{"compound": "wolframite-type nickel molybdate", "space_group": "P2/c, #13", "system": "Ta_Ni, 1-in-4 replacement", "lab value": "undoped NiMoO4 (P2/c): band gap 1.7 eV (polycrystal, 295 K, optical reflectance edge)", "method": "HSE06 hybrid DFT", "remark": "not the ground state; doubtful", "theoretical largest gap near E_F [eV]": 1.277, "theoretical gap between the highest occupied and lowest unoccupied levels [eV]": 0.000, "total spin moment m_s of the cell [μB]": 3, "largest local magnetic moment (spin contribution) [μB]": 1.682}
{"compound": "wurtzite CdS", "space_group": "P63mc", "system": "Mo substituting for Cd, 1 in 18", "lab value": "undoped CdS (hexagonal (wurtzite), P63mc): band gap 2.44 eV (powder, UV-Vis diffuse reflectance)", "method": "HSE06 hybrid DFT", "remark": "doubtful", "theoretical largest gap near E_F [eV]": 1.247, "total spin moment m_s of the cell [μB]": 2, "largest local magnetic moment (spin contribution) [μB]": 2.257}
{"compound": "Cu2HfS2Se", "space_group": "P-1, #2", "system": "Br_Se, 1-in-4 replacement", "method": "DFT (PBEsol)", "theoretical largest gap near E_F [eV]": 0.836, "theoretical gap between the highest occupied and lowest unoccupied levels [eV]": 0.000}
{"compound": "monoclinic lithium barium phosphate", "system": "As_P, 1-in-6 replacement", "method": "DD-RSH-CAM", "theoretical largest gap near E_F [eV]": 8.708, "theoretical gap between the highest occupied and lowest unoccupied levels [eV]": 8.708}
{"compound": "barium stannate (BaSnO3)", "space_group": "R-3, #148", "lab value": "BaSnO3 (perovskite, Pm-3m): band gap 3.1 eV", "method": "HSE06 hybrid DFT", "theoretical largest gap near E_F [eV]": 4.416, "theoretical gap between the highest occupied and lowest unoccupied levels [eV]": 4.416}
{"compound": "GeSiN2O", "space_group": "Cc", "method": "PBE0", "theoretical largest gap near E_F [eV]": 6.306, "theoretical gap between the highest occupied and lowest unoccupied levels [eV]": 6.306}
{"compound": "K2ThAu2Te4", "space_group": "C2/m, #12", "system": "neutral Au_Th, 36 atoms per supercell", "method": "DFT (PBEsol)", "theoretical largest gap near E_F [eV]": 0.499, "theoretical gap between the highest occupied and lowest unoccupied levels [eV]": 0.000}
{"compound": "zinc gallate spinel", "system": "Hf_Zn, 1-in-8 replacement", "method": "DD-r²SCANH", "theoretical largest gap near E_F [eV]": 4.192, "theoretical gap between the highest occupied and lowest unoccupied levels [eV]": 0.000}